When Al5Ga3As6Sb2 (No. 8) is calculated with PBEsol (remark: doubtful: the gap is so narrow that the bands may be inverted), the mean electron mass is 0.08 electron masses.
We ran r2SCAN on SrCu2Al3 (No. 63) and found that its density of states within about 0.4 eV of the Fermi level is 0.216 states/eV per atom.
When MnCoGe (No. 194) is calculated with HSEsol, the density of states within about 0.4 eV of the Fermi level is 0.257 states/eV per atom, the spin polarisation near the Fermi level is -3.20 % and the largest spin moment on one atom is 3.745 μB. In the lab, MnCoGe (P63/mmc) shows an ordered moment of 2.4 μB (hexagonal Ni2In-type, for Mn, NMR).
When Ga4Te2SeS (No. 6) is calculated with HSE06+D3, the energy of mixing from Ga2TeS and Ga2TeSe in the P2/m structure is 2.832 meV/atom.
We ran PBEsol on the (110) surface of Ir2ZnAl (Fm-3m) (10.6 Å film) and found that its computed band gap is 0.00 eV.
We ran SOGGA on the Fe4Ni(0001) surface (No. 166) (10.0 Å film) and found that its density of states within about 0.2 eV of the Fermi level is 1.310 states/eV per atom, its spin polarisation near the Fermi level is -73.42 % and its largest spin moment on one atom is 2.694 μB.
When CuZrF6 (No. 12) is calculated with r2SCAN, the lattice constant a is 7.776 Å, the lattice constant b is 7.911 Å, the lattice constant c is 5.618 Å, the density is 3.519 g/cm³, the mean distance to the nearest neighbour is 1.944 Å and the β of the conventional cell is 132.8 °.
When SnPtS3Te (Cm) is calculated with r2SCAN, the density of states within about 0.4 eV of the Fermi level is 0.126 states/eV per atom.
When CdZnGeSe4 (I-4) is calculated with HSE06, the computed widest gap near the Fermi level is 1.854 eV and the computed gap between filled and empty levels is 1.854 eV.
We ran r2SCAN on the BaCa2Mg2In2(11-20) surface (No. 166) (5.1 Å film) and found that its computed band gap is 0.00 eV.
When a (110) surface slab of ordered In0.5Ga0.5As (about 8 Å thick) is calculated with HISS+SOC, the computed smallest direct gap is 1.976 eV.
When Fe2Co2Pd4As3P (No. 42) is calculated with r2SCAN, the bulk modulus is 172 GPa.
When HfCo2P2 (No. 164) is calculated with PET-OMat-S (machine-learned potential) (remark: without LO-TO splitting), the top optical phonon is 407 cm⁻¹.
We ran PBEsol on a Ta substitutional on Nb (TaNb) (site 1 of 2) in monoclinic Nb6C5 (No. 12) (1 in 18) and found that its density of states within about 0.4 eV of the Fermi level is 0.340 states/eV per atom.
We ran HISS+SOC on HfPt2S2Se4 (No. 12) and found that its computed smallest direct gap is 2.050 eV and its hole mass (harmonic mean over directions) is 0.565 m_e.
When the YPt2GaGe(100) surface (No. 129) (8.3 Å film) is calculated with PBEsol, the work function is 4.25 eV.